DFT results

With DFT (r2SCAN), we obtain for Mg<sub>6</sub>ZnAl in #200 an a-axis lattice constant of 5.462 Å, a calculated density of 2.428 g/cm3 and an avg. NN distance r<sub>NN</sub> of 2.804 Å. With DFT (PBEsol), we obtain for Ba<sub>3</sub>SiS<sub>5</sub> in #140 a minimum optical phonon frequency ω<sub>min</sub> at the Γ point (imaginary modes negative) of 45.22 1/cm, a mean high-frequency relative permittivity of 5.535, a static refractive index n(0) averaged over directions of 2.353 and a Δn (n<sub>e</sub> − n<sub>o</sub>) of 0.020. With HLE17, we obtain for RbSrAs in #129 a hole effective mass (harmonic mean over directions) of 1.217 m0. Calculations on Hg<sub>6</sub>MgS<sub>2</sub>Se<sub>5</sub> in #160 with MACE-MPA-0+D3(BJ) (machine-learned potential) yield a minimum optical phonon frequency ω<sub>min</sub> at the Γ point (imaginary modes negative) of 12.01 1/cm. With vdW-DF-C09, we obtain for BaPdSn in P63/mmc an E<sub>form</sub> of -0.7 eV atom⁻¹. With DFT (PBEsol), we obtain for Rb<sub>2</sub>NaAuO in #123 (lattice fixed to that of K<sub>2</sub>NaAuO) a theoretical smallest direct gap of 0.337 eV. With hybrid DFT (HSE06), we obtain for PtHg<sub>5</sub> in #65 (remark: doubtful: it relaxed to a cell whose proportions differ from the given one's by over 8%) an electronic DOS in a window of about ±0.2 eV centered on the Fermi energy of 0.304 states/eV per atom. Calculations on platinum diselenide in #166 with r2SCAN+rVV10 yield a minimum optical phonon frequency ω<sub>min</sub> at the Γ point (imaginary modes negative) of 177.6 1/cm. With hybrid DFT (HSE06), we obtain for CuCNS in #186 a theoretical E<sub>g</sub> of 3.2 eV. When it is measured, the band gap is 3.6 eV. With DFT (r2SCAN), we obtain for HfTiNbAu in #99 a minimum optical phonon frequency ω<sub>min</sub> at the Γ point (imaginary modes negative) of 99.46 1/cm. With vdW-DF2, we obtain for Cs<sub>2</sub>LaBiTe<sub>4</sub> in #10 a theoretical smallest direct gap of 1.534 eV. Calculations on CsK<sub>4</sub>CuO<sub>2</sub>S in #123 with HISS+SOC (remark: without LO-TO splitting) yield a highest-frequency Γ mode without LO–TO splitting of 650 1/cm. With DFT (PBEsol), we obtain for TiIn in #123 an electronic DOS in a window of about ±0.2 eV centered on the Fermi energy of 0.818 states/eV per atom and an average v<sub>F</sub> of 3.616 10⁵ m/s. With DD-RSH-CAM, we obtain for aluminum tantalate in #13 a theoretical smallest direct gap of 6.943 eV. Calculations on W3Te5S in Cm with rVV10 (remark: without LO-TO splitting) yield a highest-frequency Γ mode without LO–TO splitting of 340 1/cm. With PET-MAD-S 1.6 (machine-learned potential), we obtain for KNaBaSn in #216 an elastic tensor component C<sub>11</sub> of 12.23 GPa, an elastic tensor component C<sub>12</sub> of 12.78 GPa and an elastic tensor component C<sub>44</sub> of 2.55 GPa. With DFT (r2SCAN), we obtain for GaPS2Se2 in C2 an electron effective mass m* of 0.80 m0. Calculations on GaAl<sub>2</sub>N<sub>3</sub> in #21 with DFT (PBEsol) yield a transverse elastic wave velocity in the polycrystal of 5.183 km/s and a θ<sub>D</sub> from elastic constants of 776.5 K. With DFT (r2SCAN), we obtain for Nb3TiC4 in Cmmm a λ<sub>e</sub>-ph of 0.783 and a conduction-electron mean free path at 300 K of 3.919 nm. With MS-B86bl, we obtain for CV<sub>2</sub> in #164 (uniaxially strained by +2.4% along [11-20], zero transverse strain) an electronic DOS in a window of about ±0.2 eV centered on the Fermi energy of 0.440 states/eV per atom, an average v<sub>F</sub> of 2.237 10⁵ m/s, an energy difference ΔE with respect to the unstrained lattice of 8.624 meV/atom and a longitudinal stress in uniaxial tension (+) or compression (−) of 9.815 GPa. Calculations on ZrMoSi in P-62m with DFT (r2SCAN) (remark: doubtful) yield a phonon contribution to the basal-plane electrical resistivity at 300 K of 196.6 μΩ-cm, an e-ph resistivity at 300 K (I ∥ c) of 89.10 μΩ-cm, a λ<sub>e</sub>-ph of 1.097 and a conduction-electron mean free path at 300 K of 1.321 nm. With hybrid DFT (HSE06), we obtain for RbCsAg<sub>2</sub>Te<sub>2</sub> in #12 an a-axis lattice constant of 8.384 Å, a unit-cell parameter b of 4.843 Å, a c lattice constant of 10.85 Å, a calculated density of 5.195 g/cm3, an avg. NN distance r<sub>NN</sub> of 3.160 Å and a mean interatomic distance between cesium and its 12 nearest neighbouring atoms of 3.974 Å. Calculations on Ba<sub>6</sub>S<sub>5</sub> in #12 with DFT (r2SCAN) yield a cell volume per atom of 36 Å³ per atom. Calculations on Al<sub>4</sub>NP<sub>2</sub>As in #25 (-0.5% [001] uniaxial strain) with DFT (PBEsol) yield a cell volume per atom of 18 Å³ per atom.